With r2SCAN+D3(BJ), we obtain for C4F12O5Sb2 in C2/c, No. 15 (pressurized to 3 GPa) a volume of 11.9 Å^3/atom. When C4F12O5Sb2 (C2/c) at ambient pressure is measured, the volume is 14.76 Å³/atom (diffraction).